First-principles data

formula; space group; case; method; remark; maximum spin magnetic moment on a single atom [Bohr magnetons]; experimental value
Ba2LaRuO6; R-3; -; LDA (VWN); not the ground state; 1.664; Ba2LaRuO6 (P-1): ordered moment 1.96 μB (powder, for Ru, neutron diffraction)
Fe2Sr2OS2F2; I4/mmm, tetragonal; -; HSE12; -; 3.526; ordered moment 3.3 μB (for Fe, 12 K, neutron powder diffraction)
vanadium titanium tantalum oxide VTiTaO6; P42nm, tetragonal; -; LC-ωPBE; -; 1.649; -
MoCs2OBr5; I4mm, tetragonal; ε_biax = +3% in the (001) plane, all other strains zero; PBEsol+U; -; 0.970; -
europium manganese phosphide EuMn2P2; P-3m1, trigonal; same cell size and shape as EuMn2As2; HSE06 hybrid DFT; -; 7.048; -
iron hafnium fluoride FeHfF6; R-3m, rhombohedral; -; r2SCAN meta-GGA; -; 3.624; -
sodium manganese oxide NaMnO2; P2/c, monoclinic; -; r2SCAN meta-GGA; -; 3.373; NaMnO2 (C2/m): ordered moment 2.92 μB (for Mn, neutron powder diffraction)
NiO; R-3m; -2.25% uniaxial strain along [11-20]; DD-PBE0; -; 1.417; unstrained NiO (rhombohedral, R-3m): ordered moment 2 μB (for Ni, neutron diffraction)
bismuth chromium oxide BiCrO3; R-3c, rhombohedral; -; PBE0; not the ground state; 2.575; BiCrO3 (C2/c): ordered moment 2.55 μB (for Cr, by neutron diffraction)
cesium rubidium manganese oxide CsRb2MnO4; I-4, tetragonal; -; WC; -; 1.563; -
sodium terbium oxide NaTbO2; I41/amd, tetragonal; -; PBEsol+U; -; 5.888; -
NiCdC2O6; R-3, rhombohedral; (0001) in-plane biaxial strain of +2%; sX-LDA; -; 1.846; -